Simulation summary

At the HSE06 level, rhombohedral MnSiO3 (R-3, No. 148) (using the MnGeO3 cell parameters) shows a theoretical bandgap energy of 4.56 eV.
According to PBE, tetragonal PbAl2HfO6 (P4/mmm, No. 123) (remark: without LO-TO splitting) has a top zone-centre optical mode of 818 cm-1.
According to PBE, cubic Ca8Fe3Rh2 (Pm-3m, No. 221) has a largest atomic spin magnetic moment of 2.720 μ_B.
According to PBE, hexagonal WN (P-6m2, No. 187) (under biaxial strain of -1.5% in the (11-20) plane, other dimensions fixed) has a density of electronic states g(E) within roughly 0.2 eV on either side of the Fermi level of 0.474 states/eV per atom, a mean magnitude of the group velocity on the Fermi surface of 7.444 10⁵ m/s, an E_strain of 14.52 meV/atom and a mean biaxial stress (tension positive) of -15.24 GPa.
At the WC level, rhombohedral PbCdSSe (R3m, No. 160) shows a theoretical E_g (direct) of 1.522 eV.
According to SCAN, hexagonal Y (P6_3/mmc, No. 194) (under 6 GPa pressure) has a volume of 29.4 Å³ per atom.
At the PBEsol level, KSc2AgSe4 (P2/m) shows an orientationally averaged effective hole mass (harmonic average) of 0.339 m_0.
According to BLYP, ZrRuN2 (R-3m) (+3.6% shear strain between [0001] and [1-100]) (remark: without LO-TO splitting) has a top zone-centre optical mode of 583 cm-1.
According to PBE, rhombohedral Ni3Fe (R-3m, No. 166) has a formation energy of -0.02 eV/atom.
According to r2SCAN, monoclinic Ag2MnC2O6 (P2_1/c, No. 14) has a largest atomic spin magnetic moment of 4.570 μ_B.
According to PBE, monoclinic Y4AsO4Cl (P2/m, No. 10) (+0.5% uniaxial strain parallel to [010]) has an E_strain of 0.162 meV/atom and a longitudinal stress in uniaxial tension (+) or compression (−) of 0.667 GPa.
At the SevenNet-0 (machine-learned potential) level, Nb4SiCN2 (C2/m) shows a bulk modulus B of 167 GPa.
According to LDA, wurtzite GaN (P6_3mc, No. 186) has an elastic tensor component C33 of 402.8 GPa, an elastic tensor component C44 of 94.65 GPa, a Voigt-Reuss-Hill Poisson ratio ν_VRH of 0.264, an estimated Vickers hardness (empirical correlation) of 16.83 GPa, a v_L (polycrystal) of 7.488 km s⁻¹ and a polycrystalline transverse sound velocity of 4.242 km s⁻¹. As measured, it has a C33 of 390 GPa (wurtzite, 298 K), a C44 of 105 GPa (single crystal, 300 K), a Poisson's ratio of 0.255 (isotropic average of measured elastic constants), a microindentation hardness of 10.2 GPa (wurtzite), a longitudinal speed of sound of 7.8 km/s (from the single-crystal elastic constants) and a transverse speed of sound of 4.444 km/s (single crystal, average of measured single-crystal elastic constants).
According to PBEsol, Sc2InN3 (C2/m) (+1.5% uniaxial strain along [001]) has a volume of 11.8 Å³ per atom.
According to r2SCAN, cubic Sr2ZrTiO6 (Fm-3m, No. 225) has a lattice constant a of 8.058 Å, a density of 5.209 g/cm^3, an average nearest-neighbour interatomic distance of 2.146 Å, a shortest O–neighbor distance in the first coordination shell of 1.956 Å and a longest O bond length in the first coordination shell of 2.073 Å.
According to MACE-MPA-0 (machine-learned potential), monoclinic ZrTa2NbN4 (P2/m, No. 10) has a volume of 11.3 Å³ per atom.